Al<sub>2</sub>Os (I4/mmm) / BLYP / V/N 14.5 A^3/atom
full-Heusler Pd<sub>2</sub>LiGe / PBEsol / V/N 13.4 A^3/atom
chalcopyrite AgInSe2 (I-42d) / revPBE / V/N 29.9 A^3/atom [expt.: volume 27.27 Å³/atom (diffraction)]
Zn<sub>2</sub>CaN<sub>2</sub> (P-3m1) / PBEsol / V/N 12.1 A^3/atom
MnBr<sub>2</sub> (manganese(II) bromide) (P-3m1) / PBE+U / V/N 32.5 A^3/atom
FeB-type NiY / PET-OMat (a learned potential that was trained on PBE), at its own relaxed structure and not DFT's / V/N 20.2 A^3/atom [expt.: volume 20.34 Å³/atom (diffraction)]
TmPt3 (Pm-3m) / rev-vdW-DF2 / V/N 16.8 A^3/atom [expt.: volume 16.48 Å³/atom (diffraction)]
cotunnite-type stannous chloride / revPBE (remark: it relaxed far from the starting structure) / V/N 44.6 A^3/atom [expt.: volume 26.49 Å³/atom (diffraction)]
cadmium tin phosphide chalcopyrite / B3LYP / V/N 26.7 A^3/atom
rock-salt cesium hydride (Fm-3m) / r2SCAN+rVV10, at 300 K with vibrations / V/N 32.7 A^3/atom [expt.: volume 32.40 Å³/atom (diffraction)]
beta-CdP2 (P43212) / revPBE / V/N 24.5 A^3/atom [expt.: volume 23.04 Å³/atom (diffraction)]
Mo2N (I41/amd) / PBEsol / V/N 11.8 A^3/atom [expt.: volume 11.76 Å³/atom (diffraction)]
chalcopyrite cadmium tin arsenide / r2SCAN / V/N 28.4 A^3/atom
K3SbS4 (Cmc21) / AM05 / V/N 30.0 A^3/atom [expt.: volume 29.12 Å³/atom (diffraction)]
alpha-manganese(III) oxide (Pbca) / vdW-DF-cx / V/N 10.4 A^3/atom [expt.: volume 10.43 Å³/atom (diffraction)]
zero-dimensional perovskite tetracesium lead hexabromide / vdW-DF3-opt2 / V/N 41.4 A^3/atom [expt.: volume 42.84 Å³/atom (diffraction)]
ordered In<sub>0.5</sub>Al<sub>0.5</sub>P (I-42d) / r2SCAN+D3 / V/N 22.6 A^3/atom
Sn<sub>2</sub>ZnSr<sub>2</sub>OS<sub>6</sub> (P-42<sub>1</sub>m) / SCAN / V/N 24.6 A^3/atom
K<sub>2</sub>SiO<sub>3</sub> (potassium metasilicate) (P2<sub>1</sub>/c) / revPBE+D3 / V/N 16.9 A^3/atom [expt.: volume 16.80 Å³/atom (diffraction)]
Cs2SO4 (Pnma) / r2SCAN / V/N 20.3 A^3/atom [expt.: volume 20.00 Å³/atom (diffraction)]
K6Yb3P5S20 (C2/c) / BLYP / V/N 31.9 A^3/atom
D022 Pd<sub>3</sub>Ta (I4/mmm) / HSE06+D3 / V/N 14.5 A^3/atom [expt.: volume 15.01 Å³/atom (diffraction)]
InGdBa<sub>2</sub>Se<sub>5</sub> (Cmc2<sub>1</sub>) / r2SCAN+D4 / V/N 30.2 A^3/atom [expt.: volume 29.57 Å³/atom (153 K, diffraction)]
demicheleite-(Br) (bismuth sulfobromide) / PBEsol / V/N 26.8 A^3/atom [expt.: volume 26.00 Å³/atom (diffraction)]
AlB2-type niobium diboride (P6/mmm) / LDA / V/N 8.9 A^3/atom
AlB2-type zirconium diboride / PBE+D3 / V/N 10.0 A^3/atom [expt.: volume 10.18 Å³/atom (diffraction)]
monoclinic hafnium oxide / HSE06 / V/N 11.6 A^3/atom [expt.: volume 11.53 Å³/atom (diffraction)]
USi2 (I41/amd) / HSE06 / V/N 18.9 A^3/atom [expt.: volume 18.14 Å³/atom (diffraction)]
copper aluminate spinel / r2SCANh / V/N 9.3 A^3/atom [expt.: volume 9.40 Å³/atom (diffraction)]
ErSi (erbium monosilicide) (Cmcm) / r2SCAN / V/N 20.8 A^3/atom [expt.: volume 20.49 Å³/atom (diffraction)]
phenakite (beryllium silicate) / LAK / V/N 8.9 A^3/atom [expt.: volume 8.82 Å³/atom (diffraction)]
D022 titanium trialuminide (I4/mmm) / vdW-DF-cx / V/N 15.7 A^3/atom